At the HSE06@PBE level, ordered Mg0.5Cd0.5Te (P3m1) shows a calculated VBM–CBM gap of 1.95 eV.
According to LDA, Sn substituting for Al in Sc2InAlN4 (Pmm2) (1 in 4) (remark: doubtful: it includes the strain energy of another functional's geometry) has a ΔE_sub of 3.45 eV.
According to r2SCAN+rVV10, rock-salt titanium carbide(001) surface (12.9 Å thin film) has a work function φ of 4.63 eV. Experimentally, it has a work function of 3.8 eV ((001) face, experiment quoted from Oshima et al.).
At the r2SCAN+rVV10 level, aluminum niobate (Pbcn) (remark: without LO-TO splitting) shows a top zone-centre optical mode of 864 cm-1.
At the SCAN level, ordered Hg0.5Cd0.5Se0.5Te0.5(11-20) surface (R3m) (9.1 Å thin film) shows a conduction band minimum below the vacuum level of 4.39 eV.
According to PBEsol, Ga5AlP6 (P1) has a mean atomic volume of 20.1 Å³/atom.
At the LDA level, ordered Hf0.5Zr0.5O2 (I41/a) shows a ΔHf of -3.93 eV per atom.
According to PBE, ordered Ta0.5Nb0.5C(11-20) surface (P-6m2) (7.8 Å thin film) has a specific surface energy of 3.37 J/m2.
According to MS2, a two-dimensional structure of AsSbBrCl2I3 (remark: doubtful) has an IP of 6.99 eV.
At the MACE-MPA-0+D3(BJ) (machine-learned potential) level, ordered Sb2S1.5Te0.25Se1.25 (Pm) shows a Hill shear modulus of 12.47 GPa, a modulus of elasticity (Hill average) of 32.50 GPa, a maximum phonon frequency at Γ (simulation cell) of 303.6 cm-1, an excess enthalpy over a mechanical mixture of P21/m Sb4S3Se3 and P21/m Sb4S3Te3 of -1.444 meV per atom and a νH of 0.303.
At the PBE+D3(BJ) level, a neutral Ti vacancy in TiSnSe4 (P-3m1) (24-atom cell) shows a mean density of states in a window of roughly ±0.4 eV centred on EF of 0.316 states/eV per atom.
According to r2SCAN+D3(BJ), ordered CdIn0.5Ga1.5S4 (C2) (remark: doubtful: it includes the strain energy of another functional's geometry) has a ΔHf of -0.86 eV per atom.
At the LDA level, Ag2CuSn (Pmn21) shows a mean density of states in a window of roughly ±0.2 eV centred on EF of 0.248 states/eV per atom.
At the r2SCAN level, O_{N} (site 3 of 3) in Zr6CN5 (Cmmm) (dopant: O, 10%) shows an a-axis length of 4.601 angstrom, a b lattice parameter of 13.87 angstrom, a cell length c of 4.605 angstrom, an average nearest-neighbor distance at the 6-coordinate dopant site of 2.369 angstrom and a lattice volume change on a per-atom basis of 0.083 %.
At the PET-OMat-S+D3(BJ) (machine-learned potential) level, ordered Ge1.5Sn0.5SiN4 (Pm) shows a B0 of 142 GPa.
At the MS2 level, the (11-20) surface of BAlAsBi (R3m) (5.9 Å film) shows a conduction band minimum below the vacuum level of 4.36 eV.
According to r2SCAN, ordered Hg0.5Zn0.5S0.5Se0.5 (P3m1) has an a-axis length of 4.087 angstrom and a cell length c of 6.738 angstrom.
At the PBE level, Cu3TaS2Te2 (Cmm2) shows a me* of 1.00 m₀.
At the PET-OMat-S (machine-learned potential) level, NiFe(100) surface (Pmmn) (7.5 Å thin film) shows a specific surface energy of 2.39 J/m2.
At the PBE+D3(BJ) level, InAlO3(10-10) surface (P63/mmc) (8.5 Å thin film) (remark: doubtful: it includes the strain energy of another functional's geometry) shows a specific surface energy of 1.20 J/m2.
At the PBEsol level, a thin (110)-oriented layer of cobalt disilicide (about 9 Å thick, with vanadium in place of the outermost silicon) shows a mean density of states in a window of roughly ±0.2 eV centred on EF of 0.750 states/eV per atom.
At the PBE level, FeB-type hafnium monosilicide(100) surface (3.4 Å thin film) (remark: doubtful: it includes the strain energy of another functional's geometry) shows a specific surface energy of 2.45 J/m2.
According to r2SCAN, the (110) surface of half-Heusler ScNiSb (F-43m) (10.7 Å film) has a conduction band minimum below the vacuum level of 3.83 eV.
According to PBE, TaWN2 (Pmm2) has a mean density of states in a window of roughly ±0.4 eV centred on EF of 0.401 states/eV per atom.